formula  symmetry  case  functional  remark  resistivity at 300 K [μΩ cm]  measured
Ca2Pd3Ga  R-3m  -  GGA-PBEsol  -  14.0  -
Ca3LaAl8  P3m1  -  GGA-PBEsol  -  32.8  -
W2Ru5Ir  Amm2  -  r²SCAN  -  20.4  -
Ta4CoP  I422  -  r²SCAN  doubtful  78.9  -
SrTi2N3  Immm  -  GGA-PBEsol  -  38.0  -
Mo2Al  I4/mmm  -  r²SCAN  -  41.9  -
Zr4Ge2CN  P-3m1  -  r²SCAN  -  32.8  -
V  Im-3m  +1.5% uniaxial deformation along [111]  GGA-PBEsol  -  25.2  unstrained V (Im-3m): resistivity 19.6 μΩ cm (electrical conductivity)
PtPd2Li  P4/mmm  -  r²SCAN  -  11.8  -
CaMgSi2Al  I-4m2  -  GGA-PBEsol  -  20.9  -
LaSn2Ge2  P-3m1  -  GGA-PBEsol  -  52.8  -
LaInAlSn  Pmmm  -  GGA-PBEsol  -  15.6  -
ZrTa2AlC2  P63mc  -  GGA-PBEsol  -  25.3  -
ScHfAu4  P4/mmm  -  r²SCAN  -  17.4  -
TiAlB4  P6/mmm  1/1 superlattice  r²SCAN  -  11.5  -
Sc4Cu3  R-3m  -  GGA-PBEsol  -  53.5  -
Mo5W  P4/mmm  with the lattice vectors of Ta5W  GGA-PBEsol  -  10.1  -
LaPt2Al  R-3m  -  GGA-PBEsol  -  14.9  -
Pt2Cu  P6_3/mmc  -  r²SCAN  -  6.8  -
YTi3  Cmcm  with the lattice vectors of ScTi3  r²SCAN  -  70.6  -
LaNi2Ge  R-3m  -  GGA-PBEsol  -  21.0  -
Sc2Si3  Fdd2  -  GGA-PBEsol  -  51.1  -
Y2AuPd  Fm-3m  -  GGA-PBEsol  -  23.7  -
Sc2Ir  I4/mmm  -  r²SCAN  -  36.5  -
ScZnGaAl  Pmmm  -  GGA-PBEsol  -  8.7  -
Hf2MoAu  Fm-3m  -  r²SCAN  doubtful: two programs disagree under PBEsol  20.0  -
Y3GaN  Pm-3m  -0.8% uniaxial deformation along [001]  r²SCAN  -  27.1  -
Ta2MoAsP2  Amm2  -  GGA-PBEsol  -  21.3  -
TiTaSi2  Pmc2_1  -  GGA-PBEsol  -  32.4  -
Hf2InC MAX phase  P63/mmc  -  r²SCAN  -  12.4  resistivity 20 μΩ cm (polycrystal, 295 K)
MgTiCu4In2  P4/mmm  -  GGA-PBEsol  -  19.0  -
BaAg2PtAu  I4mm  with the lattice vectors of BaMg2PtAu  GGA-PBEsol  -  14.9  -